delafossite ScCuO2 (R-3m) | PBEsol | calculated widest gap near the Fermi level: 2.191 eV | calculated gap between filled and empty levels: 2.191 eV; vs measured: optical gap 3.88 eV (3-layer polytype, powder, UV-vis absorption spectra)
TiSi2-type Al<sub>2</sub>Ru, P<sub>Ru</sub>, 1 out of 8 | PET-OMat-S+D3(BJ) (machine-learned potential) | substitution energy: 3.43 eV
Ga<sub>3</sub>Ni<sub>2</sub>Ru (No. 123) | r2SCAN | density of states within about 0.4 eV of the Fermi level: 0.400 states/eV per atom
AlZnRhIr (No. 216), Ag<sub>Rh</sub>, 1 out of 8 | r2SCAN | lattice constant a: 5.992 Å | mean distance from the doped site to its 8 nearest neighbours: 2.652 Å | change in volume per atom: 0.869 %
gallium nitride, (110) slab, slab thickness of about 8 Å | HSEsol | calculated smallest direct gap: 0.413 eV
CoIr<sub>2</sub>Ge<sub>4</sub>, (110) slab, film thickness ~10 Å, plane indexed on the ordered lattice, Al replacing the outermost Ge atoms | r2SCAN | density of states within about 0.2 eV of the Fermi level: 0.555 states/eV per atom
AuGeP2 (I-42d), (110) surface, 7.8 Å film | PBEsol | surface energy: 0.62 J/m²
inverse trirutile Cr<sub>2</sub>TeO<sub>6</sub> | HSE03 | magnetic moment: 0.67 μB per atom